Compound & lab value & Method & Lattice constant a [Å] & Lattice constant c [Å] & Theoretical density [g/cm^3] & Average distance from each atom to its closest neighbor [Å] & min. internuclear distance [Å] \\
\hline
chalcopyrite MgSiAs2 & a = 5.908, c = 10.6 Å & DFT-PBEsol & 5.936 & 10.61 & 3.591 & 2.425 & 2.361 \\